First-principles data

Y2CoTiO6 [P2_1/c, #14] / r2SCAN+U / density ρ: 5.54 g/cm³ / decomposition energy ΔEd (compound minus competing phases): 26 meV atom⁻¹
cotunnite-type ZrO2 [Pnma, #62] / r2SCAN / formation enthalpy: -3.65 eV per atom; vs experimental value: ZrO2 (P21/c): formation enthalpy -3.802 eV per atom (at 298.15 K)